formula, space group, case, method, remark, result, experiment
1T-FeCl2, -, "two-dimensional crystal, 3-layer", rev-vdW-DF2, -, WF 5.7 eV, -
LaAlO3, I4/mcm, -, MACE-MPA-0 (machine-learned potential), -, formation enthalpy -3.5 eV/atom, "LaAlO3 (perovskite, R-3c): formation enthalpy = -1801.6 kJ/mol, or -3.7345 eV/atom (298 K)"
Ga2AlN3, P3m1, "(11-20) surface, 4.8 Å film", r²SCAN+rVV10, doubtful: it includes the strain energy of another functional's geometry, γ_surf 2.4 J/m^2, -
MnNiCl4, -, two-dimensional crystal, HSE, -, valence band maximum below the vacuum level 7.5 eV, -
SrCaGe, "Pnma, orthorhombic", "(001) slab, 18.4 Å thin film", PBE+D3(BJ), -, valence band maximum below the vacuum level 2.5 eV, -
IrRuSe4, "P2_1/c, monoclinic", -, WC, -, calculated band-gap energy 0.0 eV, -
Cs3Mg3Br7Cl2, "C2/m, monoclinic", -, PBE0@PBE, -, calculated band-gap energy 5.9 eV, -
GaAl2P3, "P3m1, trigonal", "(11-20) slab, 5.8 Å thin film", HSE06@PBE, -, valence band maximum below the vacuum level 6.1 eV, -
Ta2Hf2CN3, "P-6m2, hexagonal", "point defect W_Hf, 1/8 substitution", SCAN, doubtful: it includes the strain energy of another functional's geometry, energy of substitution 3.8 eV, -
ordered K0.5Li0.5TaO3, "R3, rhombohedral", "point defect Va_O^× (3-fold site), 30-atom supercell, elemental reference states", MACE-MPA-0 (machine-learned potential), -, formation energy 5.5 eV, -
m-HfO2, -, "point defect Nb_Hf, doped with 25% niobium", LDA (VWN), -, calculated widest DOS gap near the Fermi level EF 2.960 eV; calculated E_LUMO − E_HOMO 0.000 eV, "undoped HfO2 (monoclinic, P21/c): band gap = 5.7 eV"
ordered In0.5Al1.5O3, "R3, rhombohedral", "point defect Va_Al^× (site 2 of 3), 40-atom host supercell", RPBE, -, calculated widest DOS gap near the Fermi level EF 3.828 eV; calculated E_LUMO − E_HOMO 0.000 eV, -
hexagonal NbSi2, -, "(0001) slab, 10.9 Å thin film", PET-MAD-S 1.6 (machine-learned potential), -, γ_surf 2.3 J/m^2, -
TiGeO4, Cmmm, "(010) surface, 9.8 Å film", LAK, -, calculated lowest direct bandgap 1.308 eV, -
Sc3AlN4, I4/mmm, "S substituting for N (next to 1 Al and 5 Sc), 1 in 16", GGA-PBE, doubtful, energy of substitution 1.5 eV, -
InAlO3, "Cc, monoclinic", -, GGA-PBEsol, -, GH 39.43 GPa; Hill-averaged Young's modulus 103.1 GPa; Poisson's ratio (Voigt–Reuss–Hill average) 0.308; isotropic aggregate VP 5.822 km s⁻¹; isotropic aggregate VS 3.068 km s⁻¹, -
MnBi2Te4, R-3m, -, PBE+D3(BJ), -, a-axis length 4.271 Å; unit-cell parameter c 40.30 Å, "a = 4.309, c = 40.679 Å (10 K, neutron powder diffraction)"
V3Sb2, "R-3m, rhombohedral", -, optB86b-vdW, doubtful: it includes the strain energy of another functional's geometry, formation enthalpy -0.1 eV/atom, -
ZrS2, "P2_1/c, monoclinic", "(001) slab, 6.2 Å thin film", HSE06@PBE, -, calculated lowest direct bandgap 2.208 eV, -
ScAlSb2, "R3m, rhombohedral", -, GGA-PBE, -, calculated lowest direct bandgap 1.237 eV, -
Mg2Cu3Ag, "R-3m, rhombohedral", -, EAM (force field), -, incompressibility 88 GPa, -
ZrGeO4, I-4m2, "(100) surface, 3.9 Å film", GGA-PBEsol, -, calculated band-gap energy 3.0 eV, -
orthorhombic NiGe, Pnma, "(001) surface, 8.8 Å film", GGA-PBEsol, doubtful: it includes the strain energy of another functional's geometry, γ_surf 1.6 J/m^2, -
InGaPSb, Pm, "Cd substituting for In (site 1 of 2), 1 in 8", GGA-PBEsol, -, "a-axis length 6.073 Å; b-axis lattice constant 4.149 Å; unit-cell parameter c 8.438 Å; doped-site bond distance d_avg, averaged over the 4 nearest neighbours 2.667 Å; volume change per atom -0.885 %", -
CsTlClI, "P4mm, tetragonal", -, PET-MAD-S 1.6 (machine-learned potential), -, formation enthalpy -1.6 eV/atom, -
LaPd2Sb2, "P4/nmm, tetragonal", -, DFT-LDA, -, density of states within about 0.4 eV of the Fermi energy 0.412 states/eV per atom, -
Sc2AlN3, "C2/m, monoclinic", "point defect Va_N^× (next to 6 Sc), 36-atom supercell, elemental reference states", PET-MAD-S 1.6 (machine-learned potential), -, formation energy 5.0 eV, -
Zr2TiN3, Immm, -, GGA-PBEsol, -, density of states within about 0.2 eV of the Fermi energy 0.388 states/eV per atom, -
SnO2, P3221, "(0001) surface, 10.4 Å film", LAK, -, electron affinity χ 5.4 eV, SnO2 (P42/mnm): electron affinity = 4.8 eV
Ba3AlAs3, Cmce, "Cs substituting for Ba (7-fold site), 1 in 12", PET-OMAD-S+D3(BJ) (machine-learned potential), -, energy of substitution 1.9 eV, -
TiNiSi2, Pmmn, "(001) surface, 14.5 Å film", r²SCAN, doubtful: it includes the strain energy of another functional's geometry, γ_surf 1.2 J/m^2, -
PdAg2, "C2/m, monoclinic", "(100) slab, 16.9 Å thin film", MACE-MPA-0 (machine-learned potential), -, γ_surf 1.2 J/m^2, -